Within DD-RSH-CAM, Mg<sub>5</sub>Al<sub>6</sub>O<sub>14</sub> (space group #2) is found to have a calculated energy band gap of 8.90 eV.
chalcopyrite InGaP2 (space group I-42d) was studied in HSE, where its calculated energy band gap equals 2.04 eV. Measurements on InGaP2 (alloy, F-43m) find a band gap of 1.9 eV (295 K).